Simulation summary

* wurtzite Si0.5Ge0.5: PET-OMat-S (machine-learned potential) (remark: without LO-TO splitting) top zone-centre optical mode 397 cm^-1 [expt.: Si0.5Ge0.5 (diamond-type random alloy, Fd-3m): highest zone-centre phonon = 490 cm⁻¹ (film, 300 K, Raman scattering)]
* vanadium(IV) sulfide (VS2), two-dimensional crystal, uniaxial strain ε_xx = +0.75%, x ∥ shortest lattice vector: GGA-PBE magnetic moment 0.31 μB per atom
* 4H-SiC (space group P63mc), +2% uniaxial strain along [11-20], other dimensions held: GGA-PBEsol calculated bandgap energy 1.93 eV [expt.: unstrained SiC (4H, P63mc): band gap = 3.2 eV (indirect)]
* InSbSe3, two-dimensional crystal: SevenNet-l3i5 (machine-learned potential) (remark: without LO-TO splitting) top zone-centre optical mode 206 cm^-1